{"formula": "B1 InN", "case": "+1.5% strain applied along the [001] axis", "xc": "MACE-MPA-0 (machine-learned potential)", "energy relative to the unstrained cell [meV/atom]": 1.713, "uniaxial stress, positive in tension [GPa]": 2.766}
{"formula": "GaAlN2", "sg": "P3m1, No. 156", "case": "P3m1 ordering, 50% unlike pairs", "xc": "GW (G0W0@PBE)", "theoretical band gap [eV]": 4.04}
{"formula": "TlAl2", "sg": "P-3m1", "xc": "SevenNet-l3i5 (machine-learned potential)", "remark": "doubtful: it relaxed to a cell whose proportions differ from the given one's by over 8%", "energy of formation [eV/atom]": 0.21}
{"formula": "Ag2TaNbO6", "sg": "R3, No. 146", "case": "biaxial ε∥ = +2.4%, (0001) plane", "xc": "PBE", "theoretical band gap [eV]": 1.91}
{"formula": "Ag", "sg": "Fm-3m, No. 225", "xc": "EAM (force field)", "shear modulus (Hill average) [GPa]": 29.84, "Young's modulus (Hill average) [GPa]": 81.70, "elastic constant C11 [GPa]": 124.7, "elastic constant C12 [GPa]": 93.78, "elastic constant C44 [GPa]": 46.24, "observed": "shear modulus = 30.3 GPa (fcc), Young's modulus = 82.7 GPa (fcc), C11 = 124 GPa (single crystal, 300 K), C12 = 97.3 GPa (0 K, adiabatic), C44 = 46.4 GPa (single crystal, 300 K, ultrasonic pulse-echo)"}
{"formula": "HfTiO4", "sg": "R-3m, No. 166", "xc": "PBE", "theoretical band gap [eV]": 1.59, "observed": "HfTiO4 (orthorhombic, Pbcn): optical gap = 3.42 eV (film, annealed, indirect allowed transition, XPS Hf:Ti 0.38:0.62, optical absorption)"}
{"formula": "SnGe", "sg": "P3m1, No. 156", "xc": "HSE03", "remark": "doubtful: the step to a band edge, which was taken from another method's bands, may not hold here", "theoretical band gap [eV]": 0.00}
{"formula": "Pb2TiSnO6", "sg": "P4/mmm, No. 123", "xc": "PBE", "remark": "doubtful", "mean electron mass [m_e]": 0.76}